Simulation summary

Calculations on Pt₂SrZn₄ (P4₂/mnm) with DFT (PBEsol) yield a volume per atom of 17.3 Å³ per atom.
With r2SCAN meta-GGA, we obtain for BGePSi (P4̄) a volume per atom of 15.9 Å³ per atom.
With r2SCAN meta-GGA, we obtain for Au₂Pd₂W (Cm) a volume per atom of 15.8 Å³ per atom.
Calculations on FeMn₄Ni₅ (C2/m) with MACE-MPA-0 (machine-learned potential) yield a volume per atom of 12.5 Å³ per atom.
Calculations on Nb₄RhTa₃ (P4/mmm) with r2SCAN meta-GGA yield a volume per atom of 17.5 Å³ per atom.
With SevenNet-0 (machine-learned potential), we obtain for BGa₃Mo₃ (Imm2) (remark: doubtful: it relaxed to a cell whose proportions differ from the given one's by over 8%) a volume per atom of 14.1 Å³ per atom.
Calculations on Cu₂Ga₂Y (P4/nmm) with r²SCAN+SOC yield a volume per atom of 16.8 Å³ per atom.
Calculations on scheelite-type CaMoO₄ (I4₁/a) with r2SCAN meta-GGA yield a volume per atom of 13.0 Å³ per atom. As measured, it has a volume of 12.99 Å³/atom (298 K, diffraction).